Simulation summary

compound  space group  functional  result  lab value
LaHfGa  P4/nmm  DFT (r2SCAN)  TN 120 K; TCW 153 K  -
Hf2FeRu  P4/mmm  DFT (r2SCAN)  TN 382 K; magnon bandwidth 360 meV; maximum spin-wave velocity 48 km/s; velocity of the slowest spin waves 20 km/s  -
NaMnBi  P4/nmm  DFT (r2SCAN)  TN 260 K; mean-field critical temperature 769 K; magnon bandwidth 88 meV; maximum spin-wave velocity 25 km/s  Néel temperature 375 K (PbFCl type)
La3Fe  Pnma  DFT (r2SCAN)  TN 253 K; mean-field critical temperature 301 K; TCW -218 K; magnon bandwidth 130 meV; maximum spin-wave velocity 56 km/s  -
La2NiPdO6  R-3  DFT (r2SCAN)  TN 84 K; mean-field critical temperature 110 K; TCW -117 K; magnon bandwidth 32 meV; maximum spin-wave velocity 21 km/s  -
Sr2CoAuN  P4/mmm  DFT (r2SCAN)  TN 289 K; mean-field critical temperature 878 K; magnon bandwidth 527 meV; maximum spin-wave velocity 270 km/s  -
Mg2FeO3  P-1  DFT (r2SCAN)  TN 159 K; mean-field critical temperature 323 K; TCW 37 K; magnon bandwidth 66 meV; maximum spin-wave velocity 13 km/s; velocity of the slowest spin waves 1.3 km/s  -
FeCoGa2  I4/mmm  DFT (r2SCAN)  TN 666 K; magnon bandwidth 399 meV; velocity of the slowest spin waves 50 km/s  -
PdCr6S8  R-3  DFT (r2SCAN)  TN 242 K; magnon bandwidth 103 meV; maximum spin-wave velocity 20 km/s  -
Ca2Ru3O8  C2/m  DFT (r2SCAN)  TN 64 K; mean-field critical temperature 407 K; TCW -144 K; magnon bandwidth 85 meV; maximum spin-wave velocity 12 km/s  -
nickel phosphorus triselenide  C2/m  DFT (r2SCAN)  TN 132 K; magnon bandwidth 75 meV; velocity of the slowest spin waves 10 km/s  Néel temperature 206 K
Y2Mg3Fe2  Cmmm  DFT (r2SCAN)  TN 760 K; mean-field critical temperature 1440 K; TCW 1410 K; magnon bandwidth 821 meV  -
NbCoRu2  P4/mmm  DFT (r2SCAN)  TN 339 K; mean-field critical temperature 428 K; maximum spin-wave velocity 78 km/s  -
Sc4CoNi2Au  R-3m  DFT (r2SCAN)  TN 410 K; mean-field critical temperature 444 K; TCW -96 K; magnon bandwidth 289 meV  -
BaMnSe3  C2/c  DFT (r2SCAN)  TN 81 K; mean-field critical temperature 125 K; TCW -106 K; magnon bandwidth 25 meV; velocity of the slowest spin waves 4.2 km/s  -
EuPtGe3  I4mm  r²SCAN+U  TN 12 K; mean-field critical temperature 13 K; TCW -17 K; magnon bandwidth 1.3 meV  Néel temperature 11 K (by heat capacity, on a single crystal)